DFT results

Calculations on the Rb-Pt-Tl compound Rb3Pt4Tl4 in #217 with DFT (PBEsol) yield a density of 10.29 g/cm³, an energy above competing phases of -2 meV/atom and a states at Fermi level of 0.41 per eV per atom.
Calculations on a (311)-oriented surface of Cu-Au compound Cu7Au5 in #12 with DFT (r2SCAN) yield a work function of 4.97 eV.
With DFT (r2SCAN), we obtain for a dilute Mo solute in ordered Hf0.8Zr0.2C in #87 a heat of solution of Mo of 0.04 eV, a heat of solution of Mo at saturation of 0.43 eV and a change of volume by one atom of Mo of -6.8 Å³.
Calculations on the (0001) surface of BaGeTeO6 in P-6c2 with DFT (r2SCAN) yield an ionization potential of 4.18 eV.
Experiment gives Na2GeSe3 (P21/c) a band gap of 2.6 eV (absorption edge in optical transmission). Calculations on Na2GeSe3 in P21/c (start: r²SCAN) with GW (G₀W₀@r2SCAN) yield a calculated band gap of 3.32 eV.
In the lab, SnSb2Te4 (R-3m) shows a volume of 31.94 Å³/atom (diffraction). With r2SCAN+rVV10, we obtain for SnSb2Te4 in #166 a volume of 32.8 Å³ per atom.
With DFT (r2SCAN), we obtain for the (316) surface of Pd7InGe2 in I4/mmm a surface energy of 1.42 J/m².
Calculations on lithium zirconium nitride in #164 with hybrid DFT (HSE06) yield a formation energy of -1.22 eV per atom.
Calculations on palladium tin arsenide (Pd2SnAs) in #14 with DFT (r2SCAN) yield a volume of 18.4 Å³ per atom.
With r2SCAN+U, we obtain for lithium nickel oxide (Li2NiO3) in #12 a bulk modulus of 134 GPa.
Calculations on Fe on B's site in B4C in Cm with r2SCAN, against HSE06's band edges yield a defect's donor level, below the conduction-band bottom of 2.28 eV, a defect's acceptor level, above the valence-band top of 2.48 eV and a defect's deepest level, from the nearer band edge of 1.52 eV.
When SiO2 (P41212) is measured, the density is 2.3 g/cm³ (low cristobalite, 296 K). When SiO2 (P42/mnm) is measured, the optical gap is 8.75 eV (single crystal, 290 K, optical absorption threshold). Calculations on alpha-cristobalite silica with hybrid DFT (HSE06) yield a calculated least direct gap of 7.41 eV, a density of 2.20 g/cm³ and an energy above competing phases of -374 meV/atom.
Calculations on the Tb-Ni-Sn compound Tb2Ni2Sn in #127 with r2SCAN+rVV10 yield a bulk modulus of 97 GPa.
Measurements on CdSe2O5 (phase not stated) find a formation enthalpy of -828 kJ/mol (298 K). With DFT (r2SCAN), we obtain for CdSe2O5 in #15 a formation energy of -0.97 eV per atom.
Calculations on the (010) surface of InO(OH) in Pmn21 with r2SCAN+rVV10 (remark: about 1.2 eV more on a face of like energy) yield a semilocal electron affinity of 2.89 eV and a semilocal ionisation energy of 5.57 eV.
Calculations on Sr3Sc(BO3)3 in #148 with DFT (r2SCAN) yield a bulk modulus of 88 GPa.